First-principles data

With DFT-HSE06, we obtain for Mn6N (P-31m) (-1.6% biaxial strain in the (0001) plane) a cell volume per atom of 9.3 Å^3/atom.
Calculations on LaSb2Zn2Zr (P-3m1) with SevenNet-0 (machine-learned potential) yield a C11 of 97.84 GPa, a C12 of 79.96 GPa, a C13 of 63.61 GPa, a C33 of 81.38 GPa and a C44 of 14.25 GPa.
With DFT-r2SCAN, we obtain for KLi2SbSe4 (I-42m) an effective mass of electrons of 0.56 m0.
Calculations on InZn3 (I4/mmm) with SOGGA yield a cell volume per atom of 16.6 Å^3/atom.
Calculations on MgO (Fm-3m) with rSCAN yield a cell volume per atom of 9.3 Å^3/atom. As measured, it has a volume of 9.33 Å³/atom (298 K, diffraction).
With DFT-HSE06, we obtain for Heusler Co2MnSb (Fm-3m) (at 6 GPa) a magnetization M of 1.50 Bohr magnetons per atom.
With DFT-r2SCAN, we obtain for Rh5Al (P4/mmm) a cell volume per atom of 13.6 Å^3/atom.
Calculations on RuTaVW (P4mm) (-1.5% uniaxial strain along [110]) with rev-vdW-DF2 yield a cell volume per atom of 15.0 Å^3/atom.
Calculations on GaLi2Se4Tl (I-4) with r2SCAN+D4 (remark: doubtful: it includes the strain energy of another functional's geometry) yield a formation energy per atom of -0.89 eV/atom.
Calculations on HfNbO4 (I4_1md) with PET-OMat-S (machine-learned potential) yield a K_0 of 208 GPa.
With DFT (LDA), we obtain for CsCuSe (Cmcm) (-2.4% uniaxial strain along [100]) (remark: without LO-TO splitting) a highest Γ-point phonon frequency of 347 1/cm.
With LAK, we obtain for Sb4GaNAs4 (I-4) a calculated band-gap energy of 0.00 eV.